tetragonal FeW2B2 (P4/mbm) (+1.5% axial strain in the [001] direction) was studied in mBEEF, where its density of states within about 0.2 eV of the Fermi energy equals 0.407 states/eV per atom, its spin polarization near the Fermi level equals -19.03 % and its largest single-site spin moment (m_max) equals 1.861 Bohr magnetons.

Within r2SCAN+rVV10, triclinic ordered Cd0.5Hg0.5GeP1.5As0.5 (P1) is found to have a median photon energy of the optical transitions of 3.414 eV.

triclinic C6H14N4O4Te2 (P-1) was studied in r2SCAN+D3(BJ), where its ΔHf equals -0.36 eV atom⁻¹.

Within r2SCAN+rVV10, Ge2ZnO2Cl2 (C2/m) is found to have a ρ_calc of 4.299 g/cm³, a nearest-neighbor distance averaged over all atoms of 2.121 angstrom, a unit cell dimension b of 3.384 angstrom, a c of 7.545 angstrom, a lattice angle β of the conventional cell of 126.1 degrees and an avg. NN distance at the Ge site (3 neighbors) of 2.041 angstrom.

Within SevenNet-l3i5 (machine-learned potential), trigonal CuRh5 (P-3m1) is found to have a volume of 13.9 Å3/atom.

cubic NbGaBa2O6 (Fm-3m) was studied in DD-r2SCANH, where its calculated band-gap energy equals 5.52 eV.

hexagonal BN (boron nitride) (P-6m2) (+2% axial strain in the [1-100] direction) was studied in LDA (remark: doubtful), where its electron effective mass m* equals 0.76 m0.

Within r2SCANh, orthorhombic Lu2SeO5 (Aem2) (constrained to the Bi2SeO5 lattice) is found to have a calculated lowest direct band-gap energy E_dir of 5.313 eV.

Within r²SCAN, tetragonal PtAg2Sr2O2Se2 (I4/mmm) is found to have a density of states within about 0.2 eV of the Fermi energy of 0.333 states/eV per atom, a Voigt–Reuss–Hill shear modulus of 33.32 GPa, a VRH-averaged elastic modulus E of 87.66 GPa, an elastic constant C11 of 172.7 GPa, an elastic constant C12 of 67.50 GPa and an elastic constant C13 of 46.97 GPa.

orthorhombic ordered Mg0.25Cd0.75Se0.5Te0.5 (Cmmm) was studied in optB88-vdW (remark: doubtful: it includes the strain energy of another functional's geometry), where its ΔHf equals -0.56 eV atom⁻¹.

Within HSE06, Zr2FeIr2CoAl2 (P-4m2) (+1.5% uniaxial strain along [001]) is found to have a calculated band-gap energy of 0.00 eV.

Within PBEsol, Ca3Cu2O5 (Immm) (+0.5% biaxial strain in the (010) plane) is found to have a calculated band-gap energy of 0.00 eV.

Within PBEsol, cubic Fe15Pt (Pm-3m) (+0.5% axial strain in the [001] direction) is found to have a calculated band-gap energy of 0.00 eV.

triclinic Au6TiY (P1) (P1 configuration, 50% heteroatomic pairs) was studied in HSE06, where its density of states within about 0.4 eV of the Fermi energy equals 0.398 states/eV per atom.

Within r²SCAN, tetragonal TaTiGe (I4/mmm) is found to have a volume of 17.1 Å3/atom.

orthorhombic SnWTi2 (Cmcm) (under +0.75% shear between [010] and [001]) was studied in r²SCAN, where its nearest-neighbor distance averaged over all atoms equals 2.739 angstrom, its shortest Sn nearest-neighbour distance equals 2.758 angstrom and its longest Sn bond length in the first coordination shell equals 3.156 angstrom.

monoclinic BiPbIn (Cm) was studied in r²SCAN, where its θD from elastic constants equals 128.5 K.

hexagonal Fe6CrGe6 (P6/mmm) was studied in PET-OMat-S (machine-learned potential), where its volume equals 13.4 Å3/atom.

Sc4FePd (P4/mmm) (on the lattice of Sc4FeCo) was studied in PBEsol, where its R(589 nm) equals 48.38 %, its n at 589 nm equals 2.590, its 589 nm extinction coefficient equals 2.680, its n at 193 nm equals 1.031 and its 193 nm extinction coefficient equals 2.120.

Within r²SCAN, FeInO4 (P21/c) is found to have a net magnetic moment μ of 0.50 μB per atom.

Within r²SCAN, Ag3BiSe4 (I-42m) is found to have a ρ_calc of 6.229 g/cm³, a nearest-neighbor distance averaged over all atoms of 2.625 angstrom, an a-axis length of 6.105 angstrom, a c of 12.14 angstrom and an avg. NN distance at the Ag site (4 neighbors) of 2.614 angstrom.

Ba3ZnO4 (Amm2) was studied in evGW0@r2SCAN, where its calculated lowest direct band-gap energy E_dir equals 3.205 eV and its median photon energy of the optical transitions equals 8.993 eV.

Within optB86b-vdW, trigonal Co2MoW2Si4 (P3m1) is found to have a density of states within about 0.2 eV of the Fermi energy of 0.318 states/eV per atom.

monoclinic In4Pd5Ni (C2/m) was studied in r²SCAN, where its ΔHf equals -0.33 eV atom⁻¹.

As measured, Mn3Sn (P63/mmc) has a volume of 15.77 Å³/atom (diffraction). Mn3Sn (Pm-3n) was studied in PET-OMat-S (machine-learned potential) (remark: not the ground state), where its volume equals 15.0 Å3/atom.

Within PET-OMat-S (machine-learned potential), orthorhombic Al2In2NSb3 (Pmm2) is found to have a compression modulus of 49 GPa.

rhombohedral TaAg3SSe3 (R3m) (-1% biaxial strain parallel to (11-20)) was studied in r²SCAN (remark: doubtful), where its electron effective mass m* equals 0.56 m0.

As measured, TiSe (P63/mmc) has a volume of 17.06 Å³/atom (diffraction). Within PBEsol, NiAs-type TiSe (P63/mmc) is found to have a volume of 16.5 Å3/atom.

C2Br6Zn (P21/c) (at 2 GPa) was studied in rev-vdW-DF2, where its calculated lowest direct band-gap energy E_dir equals 2.390 eV.

Within PBEsol, CoPt3Ni2Ti3 (Imm2) is found to have a volume of 14.3 Å3/atom.

tetragonal MoTa3O8 (I4/mmm) was studied in r²SCAN (remark: doubtful), where its density of states within about 0.4 eV of the Fermi energy equals 0.471 states/eV per atom and its spin polarization near the Fermi level equals 89.88 %.

Within HSE06, KBiHf2O6 (R3) is found to have a volume of 14.0 Å3/atom.